Formula, Symmetry, Case, Functional, Remark, Result, lab value
ordered Cd₀.₄Hg₀.₄Zn₀.₂S₀.₂Te₀.₈, "Cm, No. 8", -, r²SCAN, -, volume per atom 31.7 A^3/atom, -
ScYTa2O8, P2, -, MACE-MPA-0+D3(BJ) (machine-learned potential), -, Voigt–Reuss–Hill shear modulus 35.12 GPa; Young's modulus (Voigt–Reuss–Hill average) 96.83 GPa; ν (Hill average) 0.379; v_L (polycrystal) 5.069 km s⁻¹; transverse wave speed c_T in a polycrystalline solid 2.239 km s⁻¹; θ_D^el 325.8 K, -
rock-salt indium phosphide, "Fm3̄m, No. 225", -, MS2, -, volume per atom 20.4 A^3/atom, InP (F-43m): volume 25.41 Å³/atom (diffraction)
GaSc₂N₃, "I4/mmm, No. 139", (001) in-plane biaxial strain of +2%, MACE-MPA-0+D3(BJ) (machine-learned potential), -, energy relative to the unstrained structure 8.250 meV per atom; direction-averaged in-plane stress σ_ip (positive for tension) 5.871 GPa, -
Na₄H₂O₂BrCl, "Pm, No. 6", -3% [010] uniaxial strain, r²SCAN, without LO-TO splitting, ω_max(Γ) 3763 cm-1, -
L12 Rh₃Nb, -, -, MS2, -, calculated E_gap 0.00 eV, -
Ni₂VTiSi₄, "P4/mmm, No. 123", -, HSE06, -, K_0 176 GPa, -
Pd₃ZrSi₂, "P6/mmm, No. 191", -, HSE06, -, lowest optical-branch frequency at the BZ center (negative for an imaginary mode) -78.61 cm-1, -
barium metasilicate, "R3̄m, No. 166", (112̄0) in-plane biaxial strain of -1.2%, r²SCAN, -, volume per atom 11.6 A^3/atom, -
GaZnTi, "P6̄m2, No. 187", -, r²SCAN, -, lattice parameter a 4.200 Å; lattice constant c 2.956 Å; calculated density 6.728 g/cm3; mean distance to the closest neighbouring atom 2.563 Å, -
SnNiLa, "P6₃/mmc, No. 194", -, LDA, -, N(E) within ~0.2 eV of E_F 1.093 states/eV per atom, -
silver gallium oxide, "C2/m, No. 12", -, GGA-PBEsol, -, Voigt–Reuss–Hill shear modulus 48.90 GPa; Young's modulus (Voigt–Reuss–Hill average) 132.8 GPa; highest Γ-point phonon frequency of the simulation cell 652.6 cm-1; ν (Hill average) 0.358; v_L (polycrystal) 5.505 km s⁻¹; transverse wave speed c_T in a polycrystalline solid 2.589 km s⁻¹, -